Simulation summary

1. W3MoN4 (space group P3m1): r2SCAN atomic volume 12 Å³/atom
2. YRu2RhB2 (space group Cmmm): PBEsol atomic volume 13 Å³/atom
3. Sr2HfSe4 (space group Pbam): r2SCAN atomic volume 28 Å³/atom
4. Na2TlNbO4 (space group I-42m), -2% biaxial strain in the (001) plane: MACE-MPA-0 (machine-learned potential) (remark: doubtful: it relaxed to a cell whose proportions differ from the given one's by over 8%) atomic volume 18 Å³/atom
5. Mg3Sc4Ta (space group P4/mmm): r2SCAN atomic volume 23 Å³/atom
6. MoSn2Se6 (space group C2/m): r2SCAN+rVV10 atomic volume 25 Å³/atom
7. SnSi2 (space group I-4m2): PBEsol atomic volume 24 Å³/atom
8. Rb3KN4F2 (space group Cm): HSE06 atomic volume 21 Å³/atom
9. lead(II) oxide (space group Pnma), at a pressure of 3 GPa: rev-vdW-DF2 (remark: doubtful) atomic volume 17 Å³/atom; vs lab value: PbO (P4/nmm) at ambient pressure: volume 19.83 Å³/atom (295 K, diffraction)
10. SrLaRu2Ge2 (space group P4mm): r2SCAN atomic volume 23 Å³/atom
11. SnS (space group I41md): MS1 atomic volume 26 Å³/atom; vs lab value: SnS (Pnma): volume 24.19 Å³/atom (diffraction)
12. InGa2AlN2P2 (space group Pm): MS1 atomic volume 17 Å³/atom
13. WMo (space group P4_2/mmc): optB88-vdW atomic volume 16 Å³/atom
14. Mg2Pd3As (space group R-3m): MS-PBEl atomic volume 17 Å³/atom
15. Nb4Ir4Ga2BiSb (space group I-4): r2SCAN+rVV10 atomic volume 19 Å³/atom
16. CaTl2SnSe4 (space group I-42m): r2SCAN+rVV10 atomic volume 29 Å³/atom
17. NaMoTl2F6 (space group Fm-3m): SevenNet-0 (machine-learned potential) atomic volume 17 Å³/atom; vs lab value: volume 16.17 Å³/atom (diffraction)
18. BaIrNiAu (space group R3m): LDA atomic volume 22 Å³/atom
19. W2SnSe5Te (space group Cm): r2SCAN+rVV10 atomic volume 24 Å³/atom
20. Ca4MgTe5 (space group Immm), -1% biaxial strain parallel to (001): PBEsol atomic volume 30 Å³/atom
21. barium orthovanadate (space group R-3m), -0.5% biaxial strain parallel to (0001): BLYP atomic volume 17 Å³/atom; vs lab value: unstrained Ba3V2O8 (R-3m): volume 15.70 Å³/atom (diffraction)
22. magnesium acetylide (space group P4_2/mnm), +1.6% biaxial strain parallel to (110): PBEsol atomic volume 13 Å³/atom
23. Er2CuAu (space group Fm-3m): r2SCAN atomic volume 21 Å³/atom
24. CrB-type molybdenum monoboride, -0.8% biaxial strain parallel to (001): rev-vdW-DF2 atomic volume 10 Å³/atom; vs lab value: unstrained MoB (I41/amd): volume 10.23 Å³/atom (diffraction)
25. wurtzite zinc telluride, +3% biaxial strain parallel to (11-20): WC atomic volume 29 Å³/atom; vs lab value: unstrained ZnTe (P63mc): volume 27.59 Å³/atom (diffraction)
26. chalcopyrite silver indium telluride, at a pressure of 2 GPa: PET-MAD-S 1.6 (machine-learned potential) atomic volume 33 Å³/atom; vs lab value: AgInTe2 (I-42d) at ambient pressure: volume 33.02 Å³/atom (diffraction)
27. TiNbO4 (space group Cmmm): HSE06 atomic volume 11 Å³/atom
28. rock-salt zinc selenide: r2SCAN atomic volume 19 Å³/atom; vs lab value: ZnSe (F-43m): volume 22.55 Å³/atom (diffraction)
29. Li2YBiTe4 (space group P2/m): rev-vdW-DF2 atomic volume 29 Å³/atom
30. BaZrSe2 (space group P63/mmc): r2SCAN atomic volume 26 Å³/atom
31. Rb3KCu4O4 (space group Imm2): MACE-MPA-0 (machine-learned potential) atomic volume 24 Å³/atom
32. CdHgZn4S6 (space group P3m1): Stillinger-Weber (force field) atomic volume 21 Å³/atom